First-principles data

Within HISS, TlLi$_3$ [Fm$\bar{3}$m] (+1% biaxial strain in the (111) plane) is found to have a volume of 18.9 A^3/atom. Experimentally, unstrained TlLi3 (Fm-3m) has a volume of 18.55 Å³/atom (diffraction).